Simulation summary

Q: What does MACE-MPA-0 (machine-learned potential) give for Ba10CaLa in I4/mmm (-2% biaxial strain in the (100) plane) (remark: without LO-TO splitting)?
A: The highest zone-center phonon is 114 cm-1.

Q: What does DFT (PBEsol) give for In2GaAl2P5 in No. 119 (remark: without LO-TO splitting)?
A: The highest zone-center phonon is 434 cm-1.

Task: estimate the DFT (PBEsol) result for infinite-layer CaCuO2 ([110] axis strained by +1.5%, remaining dimensions unchanged) (remark: without LO-TO splitting).
Answer: highest zone-center phonon 575 cm-1
Measurements on CaCuO2 (infinite-layer, P4/mmm) find a highest zone-centre phonon of 573 cm⁻¹ (film, 300 K, infrared reflectivity).

Task: estimate the SevenNet-l3i5 (machine-learned potential) result for WNi3 in No. 223 (remark: without LO-TO splitting).
Answer: highest zone-center phonon 392 cm-1

Task: estimate the r²SCAN+D3(BJ) result for Sr2TeI2 in No. 164 ((0001) biaxial strain, ε_∥ = +2%, ε_⊥ = 0) (remark: without LO-TO splitting).
Answer: highest zone-center phonon 146 cm-1

Task: estimate the r2SCAN meta-GGA result for CsCaP in No. 129 (under biaxial strain of -0.5% in the (001) plane) (remark: without LO-TO splitting).
Answer: highest zone-center phonon 246 cm-1

Task: estimate the HSE06 hybrid DFT result for BaHg2 in No. 74 (using the BaIn2 cell parameters) (remark: without LO-TO splitting).
Answer: highest zone-center phonon 96 cm-1

Q: What does HSE06 hybrid DFT give for TaCr2 in Fd-3m (+1% uniaxial strain along [111]) (remark: without LO-TO splitting)?
A: The highest zone-center phonon is 415 cm-1.

Task: estimate the DFT (PBEsol) result for Ti2MoSi2 in No. 12 (remark: without LO-TO splitting).
Answer: highest zone-center phonon 402 cm-1

Q: What does HSE06 hybrid DFT give for trinickel aluminide in No. 225 (remark: without LO-TO splitting)?
A: The highest zone-center phonon is 322 cm-1.

Q: What does rev-vdW-DF2 give for 2H-tantalum disulfide (under biaxial strain of +1.5% in the (0001) plane) (remark: without LO-TO splitting)?
A: The highest zone-center phonon is 396 cm-1.
In experiments on unstrained TaS2 (2H, P63/mmc), the highest zone-centre phonon is 404 cm⁻¹ (single crystal, 300 K, Raman spectroscopy).

Task: estimate the SevenNet-0 (machine-learned potential) result for TaMoC2 in No. 160 (remark: without LO-TO splitting).
Answer: highest zone-center phonon 606 cm-1

Q: What does HSE06 hybrid DFT give for Fe3Co4Ge in No. 123 (at p = 4 GPa) (remark: without LO-TO splitting)?
A: The highest zone-center phonon is 308 cm-1.

Q: What does MACE-MPA-0 (machine-learned potential) give for ε-Au3In ((001) biaxial strain, ε_∥ = +1.5%, ε_⊥ = 0) (remark: without LO-TO splitting)?
A: The highest zone-center phonon is 111 cm-1.

Q: What does r2SCAN meta-GGA give for Ba2HFI2 in No. 115 (remark: without LO-TO splitting)?
A: The highest zone-center phonon is 777 cm-1.

Q: What does HISS give for Ge2Sn4SiC in No. 38 (remark: without LO-TO splitting)?
A: The highest zone-center phonon is 538 cm-1.

Q: What does PET-OMat-S (machine-learned potential) give for MgCd2Hg2Se5 in I-4m2 (remark: without LO-TO splitting)?
A: The highest zone-center phonon is 280 cm-1.

Task: estimate the DFT (PBEsol) result for TaRhPtCu in No. 216 (remark: without LO-TO splitting).
Answer: highest zone-center phonon 193 cm-1

Task: estimate the PET-OMAD-S (machine-learned potential) result for Cu3Sn in P63/mmc (+2% biaxial strain in the (0001) plane) (remark: without LO-TO splitting).
Answer: highest zone-center phonon 222 cm-1

Task: estimate the HSE06 hybrid DFT result for ordered Cd0.25Zn0.75Se in No. 160 (remark: without LO-TO splitting).
Answer: highest zone-center phonon 235 cm-1

Task: estimate the r2SCAN meta-GGA result for AgAuCuSbSe4 in No. 16 (remark: without LO-TO splitting).
Answer: highest zone-center phonon 174 cm-1

Q: What does r²SCAN+D3(BJ) give for Hf3PtSe8 in No. 164 ((0001) biaxial strain, ε_∥ = +1.6%, ε_⊥ = 0) (remark: without LO-TO splitting)?
A: The highest zone-center phonon is 230 cm-1.

Task: estimate the PET-OMAD-S (machine-learned potential) result for TaZn2 in No. 139 (remark: without LO-TO splitting).
Answer: highest zone-center phonon 211 cm-1

Task: estimate the r2SCAN meta-GGA result for CsRbKSb in No. 216 (remark: without LO-TO splitting).
Answer: highest zone-center phonon 98 cm-1